Benchmark for distorted infinite-layer CaFeO2

Néel temperature: calculated: r2SCAN 402 K; r2SCAN linear response, Monte Carlo 402 K | lab: 420 K